SnNaTeI (No. 123) was studied in r²SCAN+rVV10, where its mass per unit volume equals 5.08 g/cm^3, its decomposition energy ΔE_d (compound minus competing phases) equals 17 meV atom⁻¹ and its E_coh equals 3.00 eV per atom.
Within r²SCAN+rVV10, trirutile Cr2TeO6 is found to have a mass per unit volume of 5.85 g/cm^3, a decomposition energy ΔE_d (compound minus competing phases) of -82 meV atom⁻¹ and an E_coh of 4.96 eV per atom.
BaHgO2 (P63/mmc) was studied in r²SCAN+rVV10, where its mass per unit volume equals 6.57 g/cm^3, its decomposition energy ΔE_d (compound minus competing phases) equals -127 meV atom⁻¹ and its E_coh equals 3.96 eV per atom.
Within DFT (r2SCAN), PaCsF6 (No. 163) is found to have a formation enthalpy of -3.8 eV per atom.
Within DFT (r2SCAN), Li16Nb2ON8 (R-3) is found to have a volume of 10 Å³/atom.
imiterite HgAg2S2 was studied in DFT (r2SCAN), where its mass per unit volume equals 7.69 g/cm^3, its decomposition energy ΔE_d (compound minus competing phases) equals 12 meV atom⁻¹ and its E_coh equals 2.59 eV per atom. Experiment gives it a density of 7.85 g/cm³ (imiterite).
rorisite (calcium chlorofluoride) was studied in r²SCAN0, where its formation enthalpy equals -3.6 eV per atom.
Within r²SCAN with spin-orbit coupling, Hg3S2F2 (No. 199) is found to have a CBM Rashba splitting parameter calculated with r²SCAN of 0.01 eV Å and a r2SCAN VBM valley splitting of 0.000 meV.
Cu2BaKS4 (No. 38) was studied in DFT (r2SCAN), where its S p contribution to the DOS at the Fermi level equals 69 %.
Within DFT (PBE), AgTlTe (No. 189) is found to have a volume of 28 Å³/atom. In the lab, AgTlTe (Pnma) shows a volume of 27.63 Å³/atom (diffraction).
Within r²SCAN+U, Mn3BaO4 (No. 12) is found to have a net spin moment of 0.0 μB per atom.
Within r²SCAN+D4, MoLaSbO6 (No. 113) is found to have a volume of 16 Å³/atom.
Pt2Si3 (No. 194) was studied in DFT (r2SCAN), where its net spin moment equals 0.0 μB per atom.
ThOF2 (thorium oxide difluoride) (No. 6) was studied in hybrid DFT (HSE06), where its calculated minimum direct band gap equals 7.16 eV.
V2NbRbO8 (No. 62) was studied in r²SCAN+rVV10, where its mass per unit volume equals 3.80 g/cm^3, its decomposition energy ΔE_d (compound minus competing phases) equals -7 meV atom⁻¹ and its E_coh equals 6.04 eV per atom.
Within r²SCAN+U, FeCoF6 (No. 14) is found to have a volume of 13 Å³/atom.